At the GGA-PBEsol level, Hf4AuC2P (space group P-6m2) shows a lowest optical phonon frequency at Γ (imaginary shown as negative) of 61.43 cm-1, a phonon-limited basal-plane resistivity at 300 K of 23.19 micro-ohm cm, a phonon-induced electrical resistivity in the c direction at 300 K of 253.9 micro-ohm cm, an e-ph coupling constant of 0.386 and an electronic mean free path at T = 300 K of 5.870 nm.
At the GGA-PBEsol level, LaO12Sc2Y5 (space group P1, No. 1) shows a Voigt–Reuss–Hill shear modulus of 61.55 GPa, a VRH Young's modulus of 162.4 GPa, a highest zone-center phonon frequency of the computed cell of 616.1 cm-1, an energy of mixing ΔE_mix (reference states: Y3ScO6 and La3ScO6, both in space group R-3) of 7.351 meV atom⁻¹, a ν (Hill average) of 0.320 and a longitudinal sound velocity v_l (polycrystalline) of 6.777 km/s.
At the TM level, AgAlMo3Nb3 (space group Pmm2, No. 25) shows a cell volume per atom of 16.4 Å^3/atom.
According to GGA-PBEsol, MgO6SiY2 (space group R-3, No. 148) has a ΔH_f of -3.25 eV atom⁻¹.
According to MACE-MPA-0 (machine-learned potential), CdHg5S2Se4 (space group P1, No. 1) has a cell volume per atom of 29.6 Å^3/atom.
According to GGA-PBEsol, Al3MgZn2 (space group Cmmm, No. 65) has a bulk modulus of 73 GPa.
At the HSE level, CuIr2Ta (space group I4/mmm, No. 139) (biaxially strained by -0.8% in the (001) plane) shows a calculated band gap of 0.00 eV.
In the lab, Na3P (P63/mmc) shows a volume of 23.32 Å³/atom (165 K, diffraction). At the BLYP level, Na3As-type Na3P shows a cell volume per atom of 24.4 Å^3/atom.